PET-OMat-S (machine-learned potential) gives Ca3SeTe2 (P-6m2) a stiffness matrix element C44 of 20.85 GPa. rVV10 predicts that 6H-CdI2 (P3m1, no. 156) has a volume of 36.5 Å³/atom. When CdI2 (R-3m) is measured, the volume is 35.47 Å³/atom (diffraction). optB88-vdW predicts that ordered W0.5Mo0.5Se2 (P-6m2, no. 187) has a volume of 21.7 Å³/atom. SevenNet-l3i5+D3(BJ) (machine-learned potential) predicts that SnSSe (Cm, no. 8) (Cm ordering, 42% unlike pairs) has a volume of 24.4 Å³/atom.